Calculated properties

orthorhombic platinum monogermanide | PET-OMat-S (machine-learned potential) | volume: 16.8 Å³ per atom [measured: volume 16.08 Å³/atom (diffraction)]
GeSi2N4 (Pm, monoclinic), -0.8% uniaxial strain along [100] | DFT (PBEsol) | volume: 11.0 Å³ per atom
Pb2SeSO6 (Pm, monoclinic) | SCAN | volume: 14.9 Å³ per atom
MnSiO4 (Cmmm, orthorhombic), +0.5% biaxial strain in the (001) plane | SevenNet-0 (machine-learned potential) | volume: 8.9 Å³ per atom
β′-TaRu | DFT (PBEsol) | volume: 15.5 Å³ per atom [measured: volume 15.96 Å³/atom (diffraction)]
Pb2ZrRuO6 (Fm-3m, cubic) | SevenNet-0 (machine-learned potential) | volume: 13.7 Å³ per atom
hcp zirconium | MACE-MPA-0 (machine-learned potential) | volume: 23.5 Å³ per atom [measured: volume 23.28 Å³/atom (diffraction)]
ordered Cd0.5Zn0.5S (P-4m2, tetragonal) | Stillinger-Weber (force field) | volume: 22.2 Å³ per atom
Ge2Sc2Te5 (P3m1, trigonal) | vdW-DF-cx | volume: 28.4 Å³ per atom
CuH4CoO4 (P-1, triclinic) | rVV10 | volume: 8.3 Å³ per atom
NaLiV2Se4 (P2/m) | MACE-MPA-0 (machine-learned potential) | volume: 20.4 Å³ per atom
NaLuAl4 (Pm, monoclinic) | DFT (PBEsol) | volume: 20.0 Å³ per atom
CeAg2Si2 (I4/mmm, tetragonal) | DFT (PBEsol) | volume: 18.4 Å³ per atom [measured: volume 19.19 Å³/atom (diffraction)]
wurtzite aluminum monophosphide | MACE-MPA-0 (machine-learned potential) | volume: 20.8 Å³ per atom
zinc-blende InAs (F-43m) | PBEsol+D3(BJ)-ATM | volume: 27.4 Å³ per atom [measured: volume 27.79 Å³/atom (diffraction)]
LiSrTiH6 (F-43m) | PET-OMat-S+D3(BJ) (machine-learned potential) | volume: 12.0 Å³ per atom
PbC3 (P-4m2, tetragonal) | BLYP | volume: 13.4 Å³ per atom
CuAu-ordered Ga2SbAs (P-4m2) | DFT-LDA | volume: 25.3 Å³ per atom
Ba4HfZrNb2O12 (P4/mmm, tetragonal) | SevenNet-0 (machine-learned potential) | volume: 14.8 Å³ per atom
PtNi3Cu2Al4 (P3m1, trigonal), +0.5% biaxial strain in the (10-10) plane | PET-OMat-S (machine-learned potential) | volume: 14.1 Å³ per atom
GeSi3O8 (C2/m), +1% biaxial strain in the (100) plane | rigid-ion Morse (force field) | volume: 8.7 Å³ per atom
Dy3CoAlS7 (P63, hexagonal) | DFT (PBE) | volume: 20.1 Å³ per atom
Na4CuPdF8 (P-1), -1.2% biaxial strain in the (001) plane | r2SCAN meta-GGA | volume: 12.4 Å³ per atom
InCu3O2 (R-3m, rhombohedral) | DFT (PBEsol) | volume: 15.4 Å³ per atom